| Compound | Symmetry | Case | Theory | Remark | Result | experiment |
|---|---|---|---|---|---|---|
| ScOBr | Pmmn | - | vdW-DF3-opt2 | - | volume 20.1 Å³ per atom | volume = 20.36 Å³/atom (293 K, diffraction) |
| Fe₂RuO₃Cl₄ | Immm | - | r2SCAN+U+rVV10 | - | volume 17.1 Å³ per atom | - |
| CsBeAsO₄ | F-43m | - | DD-r2SCANH with spin-orbit coupling | - | theoretical band gap 8.48 eV | - |
| TlPO₂F₂ | P-1 | - | rev-vdW-DF2 | - | theoretical excess of a free layer's least direct gap over its band gap 0.00 eV; depth of a free layer's highest filled level below the vacuum's 6.92 eV; step in the vacuum level across a free layer 0.00 eV; theoretical excess of a free layer's band gap over the crystal's 0.27 eV; net moment of a free layer 0 μB per nm² | - |
| LiSrSb | P6₃/mmc | gap: HSE06, wavelength: 589, thickness: 500 | r2SCAN with independent particles and HSE06's gap, where absorption reaches 1 per μm | by direct transitions alone, 0.46 eV above the indirect gap | photon energy at which absorption reaches 1 per μm 1.84 eV | - |
| Fe₃Cr₈S₁₆ | I-42d | - | r²SCAN | the magnetic order is undecided | largest atomic moment 3.49 μB; magnetisation 0.24 T; lead of parallel spins over the best other order -113 meV per magnetic atom | - |
| Li3YMo2O6 | C2/m | - | r2SCAN+U | - | formation energy -2.42 eV per atom | - |
| Ba₂ThSe₆ | I4₁/amd | - | HSE | - | theoretical band gap 1.01 eV | - |